DFT results

MACE-MPA-0 (machine-learned potential) predicts that rhombohedral NbSc<sub>2</sub>SrO<sub>6</sub> [R32] (remark: without LO-TO splitting) has a highest Γ-point phonon frequency of 723 cm^-1.

r2SCAN predicts that a 2D form of MoW<sub>2</sub>S<sub>4</sub>Se<sub>2</sub> (remark: doubtful) has an electron affinity (EA) of 4.10 eV.

HSE06@PBE predicts that a 2D form of SnPbCl<sub>4</sub> (+4% uniaxial strain along the shortest lattice vector) has a theoretical direct gap E<sub>g</sub>,dir of 3.859 eV.

BLYP+D3 gives rhombohedral AlGa<sub>3</sub>AsSb<sub>3</sub> [R3m] (remark: doubtful: it includes the strain energy of another functional's geometry) an enthalpy of formation of -0.32 eV per atom.

GLLB-SC predicts that BiSbSeTe2 [R3m] (+2.4% uniaxial strain along [0001]) has a theoretical E<sub>gap</sub> of 0.33 eV.

PBE+D2 predicts that wurtzite aluminum antimonide [P6<sub>3</sub>mc] (remark: doubtful) has a one-third of the trace of the high-frequency dielectric tensor of 11.47. Measurements on AlSb (cubic, F-43m) find an electronic permittivity of 10.24.

r2SCAN predicts that rhombohedral AlInO<sub>3</sub> [R-3c] has a theoretical E<sub>gap</sub> of 2.78 eV.

PBEsol gives KLiTe [P4/nmm] (+2% biaxial strain in the (001) plane) an average volume per atom of 29.8 Å³/atom. Experiment gives unstrained KLiTe (P4/nmm) a volume of 30.12 Å³/atom (diffraction).